Computed values

LiMgH3 [R3c], (11-20) surface, 5.0 Å film / HSE06 hybrid DFT / ionization energy 5.87 eV
MnZnTe2 [Pnnm], (001) surface, 8.3 Å film / DFT (PBE) (remark: doubtful: it includes the strain energy of another functional's geometry) / E_surf -0.18 J m⁻²
hexagonal Ru3Ga(0001) slab [P63/mmc, No. 194], film 4.4 angstroms in thickness / DFT (PBE) / mean density of states in a window of roughly ±0.2 eV centred on EF 1.236 states/eV per atom / max. atomic spin moment ms 0.000 Bohr magnetons
In2Ga3As5 [C2] / DFT (PBEsol) / atomic volume 24.7 Å3/atom
1T-SnSSe, freestanding sheet, number of layers: 1 / DFT (PBEsol) / computed E_gap 0.87 eV; vs expt.: SnSSe (alloy, P-3m1): band gap = 1.59 eV (nanostructure, diffuse reflectance)
ZrTiGe2Si2 [C2] / MACE-MPA-0 (machine-learned potential) / bulk elastic modulus 134 GPa
trigonal Ni2Ga3(0001) slab [P-3m1, No. 164], film 14.8 angstroms in thickness / DFT (PBE) / E_surf 1.36 J m⁻²
trigonal Bi3Sb3Se4S2 [P3m1, No. 156], neutral antimony-on-selenium antisite defect (SbSe) (site 2 of 4), 36-atom simulation cell, with respect to the elemental phases / rev-vdW-DF2 / E_form 1.11 eV
monoclinic TaVSb2O10 [Cm, No. 8] / r2SCAN meta-GGA (remark: doubtful: it includes the strain energy of another functional's geometry) / ΔE_mix vs. Pm TaSbO5 and Pm VSbO5 -3.793 meV per atom
orthorhombic BaSr3Sn4O12 [Pmm2, No. 25] / DFT (PBEsol) (remark: doubtful) / reciprocal of the direction-averaged inverse hole effective mass 1.633 m₀
trigonal ordered MoSe1.5Te0.5 [P-3m1, No. 164], neutral molybdenum vacancy (VMo) (next to 6 Se), 36-atom simulation cell, with respect to the elemental phases / PET-OMat-S+D3(BJ) (machine-learned potential) / E_form 4.78 eV
trigonal ordered InSe0.5S0.5 [P-3m1, No. 164], freestanding sheet, layer count 3 / PET-OMat-S+D3(BJ) (machine-learned potential) / energy of cleavage 0.32 J m⁻²
monoclinic ordered W0.5Mo0.5Te2 [C2/m, No. 12], freestanding sheet, layer count 3 / PBE+D3(BJ) (remark: doubtful) / effective mass of electrons 0.48 m₀
hexagonal Ba3Ac [P63/mmc, No. 194] / DFT (PBEsol) / mean density of states in a window of roughly ±0.4 eV centred on EF 1.686 states/eV per atom
δ3-molybdenum mononitride, niobium atom occupying a molybdenum lattice site (NbMo) (site 1 of 2), 1 out of 16 / r2SCAN meta-GGA / mean density of states in a window of roughly ±0.4 eV centred on EF 0.389 states/eV per atom
GaAlO3 [R-3] / DFT (PBEsol) / formation enthalpy -2.55 eV atom⁻¹
orthorhombic ordered Sn0.5Ge0.25Si0.25 [Pmm2, No. 25] / r2SCAN meta-GGA (remark: doubtful: it includes the strain energy of another functional's geometry) / formation enthalpy 0.12 eV atom⁻¹
face-centered cubic gold / DFT (PBE) (remark: doubtful) / cell parameter a 4.155 Å / average distance from each atom to its closest neighbor 2.938 Å; vs expt.: a = 4.078 Å (fcc, 298 K)
orthorhombic ruthenium(IV) sulfide [Pnnm, No. 58] / r2SCAN meta-GGA / atomic volume 15.4 Å3/atom; vs expt.: RuS2 (Pa-3): volume = 14.72 Å³/atom (diffraction)
hexagonal MgYTl(10-10) slab [P-62m, No. 189], film 13.1 angstroms in thickness / r2SCAN meta-GGA / mean density of states in a window of roughly ±0.2 eV centred on EF 0.588 states/eV per atom
tetragonal ordered W0.5Mo0.5O3 [P4mm, No. 99], tantalum atom occupying a tungsten lattice site (TaW), 1 out of 4 / DFT (PBE) (remark: doubtful: it includes the strain energy of another functional's geometry) / ΔE_sub -0.62 eV
orthorhombic PdNiSi2 [Pmn21, No. 31], iron atom occupying a palladium lattice site (FePd), 1 out of 8 / r2SCAN meta-GGA / mean density of states in a window of roughly ±0.4 eV centred on EF 0.271 states/eV per atom
LiNbO3-type ScFeO3 [R3c, No. 161], neutral iron-on-scandium antisite defect (FeSc), 40-site supercell / DFT (PBE) / average displacement of first-nearest-neighbor atoms away from the defect site -0.061 Å / displacement d_max of the most displaced host atom 0.113 Å
theta-aluminum(III) oxide, neutral interstitial lithium (Li_i), Al-rich limit, 30-atom supercell / SevenNet-0 (machine-learned potential) / E_form 1.79 eV
trigonal ordered InAs0.5Sb0.5(11-20) slab [P3m1, No. 156], film 6.8 angstroms in thickness / HSE06 hybrid DFT / electron affinity (EA) 4.05 eV
orthorhombic BaSbBr [Fdd2, No. 43] / PW91 / formation enthalpy -1.15 eV atom⁻¹
trigonal Ga12SbTe8Se3 [P31m, No. 157], dopant pair: middle / PBE+D3 / total magnetization of the cell 0.000 Bohr magnetons / max. atomic spin moment ms 0.000 Bohr magnetons
tetragonal PdAu2(001) slab [I4/mmm, No. 139], film 17.8 angstroms in thickness / DFT-LDA / E_surf 1.46 J m⁻²
Mo4TeS3Se4, sheet / DFT-LDA (remark: doubtful) / ionization energy 5.45 eV
La2YLuO6 [P3m1], (11-20) surface, 5.7 Å film / MACE-MPA-0 (machine-learned potential) / E_surf 1.11 J m⁻²
alpha-ThSi2-type lanthanum disilicide(100) slab [I41/amd, No. 141], film 8.5 angstroms in thickness / DFT (PBE) / electron work function 3.46 eV
orthorhombic magnesium silicon nitride(010) slab, film 6.5 angstroms in thickness / HSE06 hybrid DFT / electron affinity (EA) 2.39 eV